Simulation summary

HISS run on Ir-Co-Ni compound IrCo3Ni2 (P3m1), (11-20) slab, 5.1 Å slab finished: near-Fermi-level density of states (DOS, window half-width ≈ 0.2 eV) = 0.249 states/eV per atom, spin polarisation near the Fermi level = 19.58 %
DFT (PBEsol) run on SrCuMnSe3 (strontium copper manganese selenide) (Cmcm), (110) slab, 11.2 Å slab finished: near-Fermi-level density of states (DOS, window half-width ≈ 0.2 eV) = 0.320 states/eV per atom, spin polarisation near the Fermi level = 98.51 %, highest spin magnetic moment among all atomic sites = 3.973 μ_B
r2SCAN meta-GGA run on Y-Al-Zn compound Y4Al3Zn3 (Amm2) finished: near-Fermi-level density of states (DOS, window half-width ≈ 0.4 eV) = 0.634 states/eV per atom, E_mix (ref. Y2Al3 and Y2Zn3, both Cmcm) = -15.39 meV/atom
HSE06 hybrid DFT run on ordered Hf0.5Ti1.5Al (P-3m1), Ta incorporated on the Hf sublattice, site fraction 1/6 (remark: doubtful: it includes the strain energy of another functional's geometry) finished: energy of substitution = 0.0 eV
DFT (PBEsol) run on RbBS2, (11-20) film, about 8 Å thick, with K for the outermost Rb finished: EA = 1.4 eV
HSE06 hybrid DFT run on Ac4Cu4O4SeS3 (I4mm) finished: computed E_gap = 2.7 eV
HSE06 hybrid DFT run on Na4GaI5 (C2/m), (100) surface, 19.7 Å film finished: valence band maximum below the vacuum level = 5.6 eV
DFT-LDA run on CoAsO4 (Imma), (110) slab, 10.0 Å slab finished: computed E_gap = 0.5 eV
r²SCAN+D3(BJ) run on CsCu3S2 (cesium copper sulfide) (P-3m1), As incorporated on the S sublattice, site fraction 1/12 (remark: doubtful: the moment doesn't fit the electron count, so bands are partly filled on this k-mesh) finished: cell spin magnetic moment = 0.556 μ_B, highest spin magnetic moment among all atomic sites = 0.081 μ_B
r²SCAN+SOC run on Pd-Ag compound PdAg3 (Pmmn), (100) slab, 9.3 Å slab finished: computed E_gap = 0.0 eV
HSE06 hybrid DFT run on B-type gadolinia, Ta incorporated on the Gd sublattice (site 1 of 3), site fraction 1/12 (remark: doubtful) finished: computed largest eigenvalue gap in the neighborhood of the Fermi level = 3.977 eV, computed energy gap between occupied and unoccupied states = 0.492 eV, cell spin magnetic moment = 75 μ_B, highest spin magnetic moment among all atomic sites = 6.837 μ_B; vs experiment: Gd2O3 (C2/m): optical gap = 5.1 eV (roughly, at an unstated temperature, by electron energy-loss spectroscopy, on a thinned polycrystal)
DFT (PBEsol) run on BaCaTa2O6 (barium calcium tantalum oxide) (P4/mmm), neutral vacancy on the Ta sublattice, cell size N_atoms = 40 finished: near-Fermi-level density of states (DOS, window half-width ≈ 0.4 eV) = 0.139 states/eV per atom
optB88-vdW run on Sr-Zn-Ga-Al compound Sr2ZnGa3Al4 (P-4m2), Hg incorporated on the Ga sublattice (4-fold site), site fraction 1/12 finished: near-Fermi-level density of states (DOS, window half-width ≈ 0.4 eV) = 0.262 states/eV per atom
AM05 run on Mn-Au-Zn compound MnAu2Zn, (110) slab, around 9 angstroms thick, outermost gold swapped out for palladium finished: net magnetization = 1.1 Bohr magnetons per atom
GAM run on Y2Sb (yttrium antimonide) (P4/nmm), (101) slab, 11.7 Å slab finished: near-Fermi-level density of states (DOS, window half-width ≈ 0.2 eV) = 1.251 states/eV per atom
r²SCAN+SOC run on Mg-Ag-Cu compound Mg3AgCu2 (P4/mmm), (110) slab, 8.8 Å slab finished: work function = 3.8 eV
PET-OMat-S (machine-learned potential) run on Ag3Br2Cl3 (Cm) finished: E_form = -0.5 eV/atom
SevenNet-l3i5 (machine-learned potential) run on Pb7S5Se2 (P-1) finished: E_form = -0.5 eV/atom
WC run on Zr2Pd2AlSb (I-42d), (110) surface, 11.0 Å film finished: work function = 3.9 eV
HSE06 hybrid DFT run on CaMn7O12 (calcium manganese oxide) (Im-3), F incorporated on the O sublattice, dopant: F, 8.33% (remark: not the ground state) finished: cell spin magnetic moment = 28 μ_B, highest spin magnetic moment among all atomic sites = 3.620 μ_B
r2SCAN meta-GGA run on La-Ni-Sn compound La3NiSn (P63/mmc), (10-10) slab, 6.4 Å slab finished: work function = 3.1 eV
HSE06 hybrid DFT run on fluorite-type PtSn2, Cd incorporated on the Pt sublattice, site fraction 1/8 (remark: doubtful) finished: near-Fermi-level density of states (DOS, window half-width ≈ 0.4 eV) = 0.357 states/eV per atom
PET-OMat-S (machine-learned potential) run on Al4Zr2C5 (aluminum zirconium carbide) (C2/m), Pb incorporated on the Al sublattice (site 1 of 2), site fraction 1/12 finished: energy of substitution = 3.9 eV
HSE06 hybrid DFT run on silver aluminum telluride (AgAlTe2) (I-42d), Bi incorporated on the Ag sublattice, site fraction 1/8 finished: computed largest eigenvalue gap in the neighborhood of the Fermi level = 1.096 eV, computed energy gap between occupied and unoccupied states = 1.096 eV; vs experiment: undoped AgAlTe2 (chalcopyrite, I-42d): band gap = 2.2 eV